DFT results

Compound, Space group, System, measured, Theory, Remark, Maximum zone-center phonon frequency (no LO-TO splitting) [1/cm]
fluorite calcium fluoride, -, "[001], [110] shear strain component = +4.5%", "unstrained CaF2 (fluorite, Fm-3m): highest zone-centre phonon 320 cm⁻¹ (Raman spectroscopy)", PBEsol, without LO-TO splitting, 324
monoclinic InSe, C2/m, at 0.5 GPa, "InSe (γ (3R), R3m) at ambient pressure: highest zone-centre phonon 225 cm⁻¹ (single crystal, A1 nonpolar mode, Raman scattering)", PBE+D3(BJ), doubtful: this method may have relaxed the cell to another structure than the given one; without LO-TO splitting, 209
trigonal GeSi₅, "P3m1, no. 156", "ε_biax = +2.25% in the (0001) plane, all other strains zero", -, optB88-vdW, without LO-TO splitting, 479
ZrGe3O8, Cmmm, -, -, PBEsol, without LO-TO splitting, 815
dolomite MgCaC₂O₆, -, -, "highest zone-centre phonon 1441 cm⁻¹ (295 K, Raman)", PBEsol, without LO-TO splitting, 1442
hexagonal HgLiNa, "P-6m2, no. 187", -, -, PBE, without LO-TO splitting, 249
tetragonal Zr₂CaBaO₆, "I-42m, no. 121", -, -, MACE-MPA-0+D3(BJ) (machine-learned potential), without LO-TO splitting, 762
tetragonal WSO₆, "P4mm, no. 99", -, -, SevenNet-0 (machine-learned potential), without LO-TO splitting, 1240
Nb2C, P-3m1, +1.6% biaxial strain in the (0001) plane, -, PBE, without LO-TO splitting, 584
CdZn4SSe4, Imm2, -, -, PBEsol, without LO-TO splitting, 292
half-Heusler hafnium nickel tin, "F-43m, no. 216", under uniaxial strain of -4.5% in the [111] direction, -, r2SCAN, without LO-TO splitting, 260
tetragonal IrRuGeSi, "P4mm, no. 99", "ε_biax = +1% in the (001) plane, all other strains zero", -, SevenNet-l3i5 (machine-learned potential), without LO-TO splitting, 324
alpha-titanium, "P6₃/mmc, no. 194", (0001)-plane biaxial strain: +1%, -, PET-MAD-S 1.6 (machine-learned potential), without LO-TO splitting, 194
cubic RuVSi, "F-43m, no. 216", -, -, PBE, without LO-TO splitting, 276
zinc-blende InSb, F-43m, +3% biaxial strain in the (001) plane, "unstrained InSb (F-43m): highest zone-centre phonon 179.5 cm⁻¹ (300 K, THz-TDS and far-FTIR reflectivity)", LDA, without LO-TO splitting, 173
hexagonal WOSe, "P-6m2, no. 187", -, -, optB88-vdW, without LO-TO splitting, 659
orthorhombic zirconium germanate, "Cmmm, no. 65", -, "ZrGeO4 (I41/a): highest zone-centre phonon 802 cm⁻¹ (powder, Raman spectroscopy)", PBEsol, without LO-TO splitting, 781
monoclinic Nb₂TaK₃O₉, "Cm, no. 8", -, -, MACE-MPA-0 (machine-learned potential), without LO-TO splitting, 813
indium phosphide, -, -, "highest zone-centre phonon 302 cm⁻¹ (zinc blende, confocal micro-Raman)", PBEsol, without LO-TO splitting, 296
cubic CaLiF₃, "Pm-3m, no. 221", -, -, LDA, without LO-TO splitting, 633
trigonal Au₃CsSe₂, "P-3m1, no. 164", (10-10)-plane biaxial strain: -2.25%, -, PBEsol, without LO-TO splitting, 246
hexagonal molybdenum phosphide, "P-6m2, no. 187", under uniaxial strain of -2% in the [11-20] direction, "unstrained MoP (P-6m2): highest zone-centre phonon 409 cm⁻¹ (single crystal, Raman at room temperature)", MACE-MPA-0 (machine-learned potential), without LO-TO splitting, 230
rock-salt LaS, Fm-3m, -, -, PBEsol, without LO-TO splitting, 268
CoRh4Al5, P4/m, -, -, PET-OMat-S (machine-learned potential), without LO-TO splitting, 378